First-principles data

GeSn5N8 (space group I-4) | r2SCAN | m_e* 0.12 m0
VSn4S9Se (space group P3m1), -2.4% biaxial strain in the (0001) plane | PBEsol | near-Fermi-level density of states (DOS, window half-width ≈ 0.4 eV) 0.163 states/eV per atom | near-E_F spin polarization 73.05 % | maximum site-projected spin moment 1.122 μ_B
CoFe4 (space group Fmmm) | PET-OMat-S (machine-learned potential) | mean atomic volume 11.5 Å3/atom
NaLaAl2As2 (space group Pm) | HSE06@PBE (remark: doubtful: the step to a band edge, which was taken from another method's bands, may not hold here) | calculated smallest direct gap 0.560 eV
Ca2Pb3Ge3 (space group P-4m2) | PET-MAD-S 1.6 (machine-learned potential) (remark: without LO-TO splitting) | top zone-centre optical mode 185 1/cm
AgCoAl (space group R3m) | PBE | near-Fermi-level density of states (DOS, window half-width ≈ 0.2 eV) 0.669 states/eV per atom | mean carrier speed at the Fermi energy 3.317 10⁵ m/s | near-E_F spin polarization -44.43 % | maximum site-projected spin moment 1.245 μ_B
shandite-type Ni3Sn2S2 (space group R-3m), (10-10) plane strained biaxially by -0.5% | PBEsol | mean atomic volume 15.7 Å3/atom [experiment: unstrained Ni3Sn2S2 (R-3m): volume 16.19 Å³/atom (diffraction)]
NiCo2Ge (space group Fm-3m) | MACE-MPA-0 (machine-learned potential) | softest optical mode frequency at q = 0 (negative if unstable) 175.8 1/cm